First-principles data

At the hybrid DFT (HSE06) level, Mn2Co3NiAu2N (Fmm2) shows a calculated energy gap of 0.00 eV.
According to PBE0@PBE, the Li2SiO3 (1 1 0) surface (Cmc2_1) (4.7 Å film) has a calculated energy gap of 6.18 eV.
At the HSE12s level, the WCr (0 0 1) surface (P4/nmm) (6.0 Å film) shows a calculated energy gap of 0.00 eV.
According to hybrid DFT (HSE06), GeGa2Te4 (I-4) has a calculated energy gap of 0.77 eV.
According to hybrid DFT (HSE06), Fr6Rb2Cu5Ag3 (Fmmm) has a calculated energy gap of 0.00 eV.
At the hybrid DFT (HSE06) level, the (001) surface of UB12 (Fm-3m) (7.4 Å film) shows a calculated energy gap of 0.00 eV. In the lab, bulk UB12 (Fm-3m) shows a band gap of 0 eV (a metal, no gap).
At the r2SCAN+D4 level, InGa2AsSb2 (Imm2) shows a calculated energy gap of 0.38 eV.
At the hybrid DFT (HSE06) level, the BaTiV2O8 (1 1 0) surface (C2/m) (4.7 Å film) shows a calculated energy gap of 4.15 eV.
According to hybrid DFT (HSE06), the Cd3Hg2STe4 (11-20) surface (R3m) (4.5 Å film) has a calculated energy gap of 2.45 eV.
According to hybrid DFT (HSE06), Co4Pt6Ni2CuAu3 (P1) has a calculated energy gap of 0.00 eV.
At the hybrid DFT (HSE06) level, the Ta5Mo3 (1 1 0) surface (P4/mmm) (9.1 Å film) shows a calculated energy gap of 0.00 eV.
At the rVV10 level, a two-dimensional crystal of Al2Se3 (P3m1) (1 layer) shows a calculated energy gap of 1.51 eV. Measurements on bulk Al2Se3 (α) find a band gap of 3.1 eV.
According to hybrid DFT (HSE06), the BaCa2P2 (10-11) surface (P-3m1) (7.2 Å film) has a calculated energy gap of 2.30 eV.
At the r2SCAN+D3(BJ) level, ZrBrCl (R3m) shows a calculated energy gap of 0.94 eV.
According to hybrid DFT (HSE06), a slab cut parallel to the (001) plane of Sc3GeS2 (about 11 Å thick ({110} on the underlying cubic axes), with Al for the outermost Sc) has a calculated energy gap of 0.00 eV.
At the hybrid DFT (HSE06) level, TaPt2Ni (Pmmn) shows a calculated energy gap of 0.00 eV.
At the HSE12s level, the Pd5Sn (10-10) surface (R32) (6.9 Å film) shows a calculated energy gap of 0.00 eV.
At the r2SCAN+rVV10 level, YNi4Sn6 (I-42m) shows a calculated energy gap of 0.00 eV.
According to DFT (r2SCAN), a (001) film of Mg2ZnO3 (about 13 Å thick ({100} on the underlying cubic axes), with Cd for the outermost Zn) has a calculated energy gap of 0.78 eV.
At the HSE12 level, Sc4Hf3Zr3Co4 (P-1) shows a calculated energy gap of 0.00 eV.
At the DFT (PBEsol) level, a (10-10) film of Sc3RhCu2 (about 8 Å thick ({211} on the underlying cubic axes)) shows a calculated energy gap of 0.00 eV.
According to hybrid DFT (HSE06), the GaAl4As2Sb3 (0 1 0) surface (Cm) (6.3 Å film) has a calculated energy gap of 0.69 eV.
According to hybrid DFT (HSE06), Tl4InI5 (Immm) has a calculated energy gap of 2.45 eV.
At the hybrid DFT (HSE06) level, Ag5Cu4 (I4/mmm) shows a calculated energy gap of 0.00 eV.